Simulation summary

| compound | space group | system | theory | remark | result | lab value |
|---|---|---|---|---|---|---|
| tin germanide SnGe | F-43m | - | PBEsol | - | energy relative to the I-4m2 structure -72.13 meV/atom | - |
| zirconium titanium iodide ZrTiI8 | P2 | - | HSE06 | - | theoretical smallest direct gap 2.031 eV | - |
| ZnRhCrO4 | P4322 | - | r2SCAN | - | largest spin moment on one atom 2.870 μB | - |
| intermetallic PdCuAuSn | Pmm2 | -2.4% equibiaxial strain in (100) | MACE-MPA-0 (machine-learned potential) | - | volume 16.5 Å³ per atom | - |
| Cu3TaAs2I2 | Cmm2 | +1.5% equibiaxial strain in (010) | HSE06 | - | theoretical band gap 1.07 eV | - |
| aluminum indium gallium oxide AlInGa2O6 | R3 | - | MACE-MPA-0+D3(BJ) (machine-learned potential) | - | elastic constant C44 78.48 GPa | - |
| NiCo2SiGe | P3m1 | +2.25% shear deformation between [11-20] and [0001] | revTPSS | - | density of states within about 0.2 eV of the Fermi level 0.760 states/eV per atom | - |
| LiCdH2 | P4/mmm | at 2.5 GPa | r2SCAN | - | volume 11.2 Å³ per atom | - |
| MoSSe | P-6m2 | +4.5% shear strain between [11-20] and [1-100] | PBE+rVV10L | - | electron effective mass 0.63 electron masses | - |
| mercury zinc sulfide HgZnS2 | P3m1 | (10-10) biaxial strain, ε∥ = +1%, ε⊥ = 0 | Stillinger-Weber (force field) | without LO-TO splitting | highest zone-center phonon 438 cm⁻¹ | - |
| pyrite-type PtSb2 | Pa-3 | +2% biaxial strain in the (001) plane | PBE | - | density of states within about 0.4 eV of the Fermi level 0.240 states/eV per atom; energy relative to the unstrained cell 13.12 meV/atom; mean in-plane stress, positive in tension 4.216 GPa | - |
| Ge2VSbTe5 | P3m1 | - | rVV10 | - | magnetic moment 0.23 μB per atom | - |
| Sb2SeTe2 | - | nanosheet, under an in-plane biaxial strain of +0.8% | HSE06@PBE | doubtful | ionization energy 5.08 eV | - |
| CsP4F13 | I-4 | -2.25% uniaxial strain parallel to [001] | HSE06@PBE | - | theoretical band gap 6.27 eV | - |
| RuCoNi | P21/m | +1.5% biaxial strain in the (100) plane | PBE | - | density of states within about 0.2 eV of the Fermi level 1.445 states/eV per atom; spin polarisation near the Fermi level -16.42 %; largest spin moment on one atom 1.164 μB | - |
| B4N3As | C2/m | fixed B4N3P cell | rVV10 | - | density of states within about 0.4 eV of the Fermi level 0.148 states/eV per atom | - |
| calcium manganese lead oxide CaMn2PbO6 | Amm2 | - | r2SCAN | - | magnetic moment 0.60 μB per atom | - |
| CsReN2F2 | C2/c | +2% strain along [100], no Poisson relaxation | vdW-DF-cx | - | theoretical band gap 1.08 eV | - |
| NiAs-type titanium monoantimonide | - | - | PET-OMat-S (machine-learned potential) | - | volume 22.3 Å³ per atom | volume 22.91 Å³/atom (diffraction) |
| H2CdO2 | - | nanosheet, under an in-plane biaxial strain of +2% | r2SCAN | - | energy relative to the unstrained cell 3.043 meV/atom; mean in-plane stress, positive in tension 1.341 N/m | - |
| In3GaSbAs3 | Pmm2 | - | r2SCAN | without LO-TO splitting | highest zone-center phonon 235 cm⁻¹ | - |
| NaMnP | P4/nmm | - | revPBE | - | density of states within about 0.2 eV of the Fermi level 0.498 states/eV per atom; spin polarisation near the Fermi level -33.58 %; largest spin moment on one atom 1.407 μB | ordered moment 3.63 μB (for Mn, at 15 K, by neutron diffraction) |
| indium gallium aluminum antimonide InGa2AlSb4 | R3m | - | PBE | - | lattice constant a 4.475 Å; lattice constant c 43.83 Å; density 5.034 g/cm³; mean distance to the nearest neighbour 2.713 Å; shortest distance from Al to its first shell of neighbours 2.702 Å; longest distance from Al to its first shell of neighbours 2.723 Å | - |
| GeSc2Se2Te2 | I-4m2 | (001) biaxial strain, ε∥ = +1.5%, ε⊥ = 0 | MACE-MPA-0 (machine-learned potential) | - | energy relative to the unstrained cell 5.145 meV/atom; mean in-plane stress, positive in tension 1.978 GPa | - |